First-principles data

Formula & Symmetry & Case & experiment & Theory & Remark & Result \\
\hline
orthorhombic NiCu3(110) surface & Pmmm, orthorhombic & film thickness 4.2 Å & bulk Cu0.75Ni0.25 (alloy, Fm-3m): band gap 0 eV (metallic, no gap) & r2SCAN meta-GGA & - & computed electronic band gap 0.00 eV \\
wurtzite LiCl & - & Br substitutional on Cl, 1-in-24 replacement & undoped LiCl (Fm-3m): band gap 9.5 eV (approximate, exciton absorption not clearly separated, optical absorption) & WC & - & computed maximum gap around the Fermi energy 5.645 eV; computed highest occupied to lowest unoccupied eigenvalue gap 5.645 eV \\
θ-Al2O3 & C2/m & (100) surface, 17.4 Å film & bulk Al2O3 (R-3c): band gap 8.8 eV & HSE06@PBE & - & computed smallest valence-to-conduction band gap at the same k-point 6.475 eV \\
hexagonal InGaSSe & P-6m2, hexagonal & neutral Se-on-S antisite, 32 atoms per supercell, pure elements as reference & - & PBEsol+D3(BJ) & doubtful: it includes the strain energy of another functional's geometry & ΔEf 0.29 eV \\
trigonal AlIn2Ga3As6(10-10) surface & P31m, trigonal & film thickness 12.3 Å & - & HSE06@PBE & - & electron affinity χ 3.68 eV \\
trigonal Ga3AlAs2Sb2(11-20) surface & P3m1, trigonal & film thickness 10.5 Å & - & GGA-PBEsol & - & electron affinity χ 4.04 eV \\
monoclinic Sn2Si3Ge5 & Cm, monoclinic & neutral vacancy on the Si sublattice (next to 4 Ge), 30 atoms per supercell, pure elements as reference & - & GGA-PBE & - & ΔEf 2.10 eV \\
tetragonal SrCu2Ge2(100) surface & I4/mmm, tetragonal & film thickness 8.4 Å & - & MACE-MPA-0 (machine-learned potential) & - & surface energy σ 0.88 J m⁻² \\
1T-SnSe2 & P-3m1 & - & band gap 1.0 eV (n-type) & DFT-LDA & - & computed electronic band gap 0.15 eV \\
monoclinic Ge2Bi2Se2Te3 & Cm, monoclinic & - & - & DFT-LDA & doubtful: it includes the strain energy of another functional's geometry & ΔEf -0.14 eV per atom \\
TiAgZn3P4 & P-43m & neutral Ti-on-P antisite, 36-atom cell & - & r2SCAN meta-GGA & - & average nearest-neighbor outward relaxation at the defect site 0.392 Å; largest displacement of a host atom 2.157 Å \\
monoclinic Ge3Si3N8 & Pm, monoclinic & neutral vacancy on the Ge sublattice (site 1 of 3), cell size N_atoms = 28 & - & mBJ & - & net spin magnetisation per cell 4 μ_B; maximum local spin moment 0.617 μ_B \\
ZrTi3O8 & C222 & - & - & GGA-PBE & - & ΔEf -3.15 eV per atom \\
monoclinic Pd2Pt2GeSi3 & Pm, monoclinic & - & - & LAK & doubtful: it includes the strain energy of another functional's geometry & ΔH_mix relative to Pt4GeSi3 (Pm) and Pd4GeSi3 (Pm) -13.50 meV atom⁻¹ \\
anatase TiO2 & I4_1/amd, tetragonal & - & band gap 3.25 eV (anatase) & DFT-LDA & - & computed electronic band gap 2.01 eV \\
tetragonal MoNi4(001) surface & I4/m, tetragonal & film thickness 5.3 Å & - & GGA-PBE & doubtful: it includes the strain energy of another functional's geometry & surface energy σ 2.55 J m⁻² \\
rhombohedral Ba2LaTaO6 & R-3, rhombohedral & Hf substitutional on Ta, 1-in-4 replacement & - & r2SCAN meta-GGA & doubtful & net spin magnetisation per cell 0.000 μ_B; maximum local spin moment 0.000 μ_B \\
tetragonal CdInGaSe4 & I-4, tetragonal & Sn substitutional on Ga, 1-in-5 replacement & - & DFT-LDA & doubtful: the moment doesn't fit the electron count, so bands are partly filled on this k-mesh & computed maximum gap around the Fermi energy 0.655 eV; computed highest occupied to lowest unoccupied eigenvalue gap 0.000 eV \\
rhombohedral PbSiAs2 & R3m, rhombohedral & sheet, 2 layers thick & - & PBE+D3(BJ) & - & cleavage energy Ecl 0.28 J m⁻² \\
orthorhombic PbCrO4 & Cmmm, orthorhombic & - & - & PET-OMat-S (machine-learned potential) & - & wavenumber of the lowest-lying optical phonon at the Brillouin zone centre (negative if imaginary) 26.22 cm-1 \\
monoclinic TaNb3As2P2 & Cm, monoclinic & S substitutional on P (next to 6 Nb), 25% S-doped & - & r²SCAN+rVV10 & - & density of states within about 0.4 eV of the Fermi energy 0.265 states/eV per atom \\
monoclinic CaLa5(010) surface & C2/m, monoclinic & film thickness 7.5 Å & - & PET-OMat-S (machine-learned potential) & - & surface energy σ 0.70 J m⁻² \\
Zr6CN3 & R3 & O substituting for N (site 3 of 3), 1 in 9 & - & GGA-PBE & - & cell length a 5.681 Å; cell length c 15.82 Å; average distance from the impurity site to the 6 nearest atoms 2.326 Å; relative change in volume per atom -0.011 % \\
rhombohedral CoNiSi4 & R-3m, rhombohedral & Au substitutional on Ni, 1-in-4 replacement & - & r2SCAN meta-GGA & - & density of states within about 0.4 eV of the Fermi energy 0.161 states/eV per atom \\
trigonal WMoS2Se2 & P3m1, trigonal & (0001) biaxial strain, ε∥ = -1.5% & WMoS2Se2 (alloy, P63/mmc): optical gap 1.74 eV (nanostructure, UV-Vis absorbance) & optB88-vdW & - & computed maximum gap around the Fermi energy 0.804 eV; computed highest occupied to lowest unoccupied eigenvalue gap 0.804 eV \\
WMoN2 & P-3m1 & (10-10) surface, 7.3 Å film & - & r²SCAN+D3(BJ) & - & surface energy σ 2.68 J m⁻² \\
cubic Ni(111) surface & Fm-3m, cubic & film thickness 4.0 Å & - & DFT-LDA & - & net spin moment 0.75 μ_B/atom \\
orthorhombic Si4Sn3Ge & Fmm2, orthorhombic & - & - & PET-OMat-S (machine-learned potential) & - & ΔEf 0.14 eV per atom \\
MnFeNi & Pmmm & - & - & GGA-PBEsol & doubtful & net spin moment 0.76 μ_B/atom \\
tetragonal BaO2(001) surface & - & film thickness 3.4 Å & - & HSE06@PBE & - & valence band maximum below the vacuum level 5.50 eV \\
tetragonal Zr2Ni2In(100) surface & P4/mbm, tetragonal & film thickness 10.7 Å & - & GGA-PBEsol & - & mean nearest-neighbour distance 2.576 Å; film thickness t from the outermost nuclear positions 9.124 Å; shortest interatomic distance 2.451 Å \\
tetragonal Ba2LaCu3O6 & P4/mmm, tetragonal & Rb substitutional on Ba, 1-in-4 replacement & - & vdW-DF2 & doubtful & density of states within about 0.4 eV of the Fermi energy 0.409 states/eV per atom \\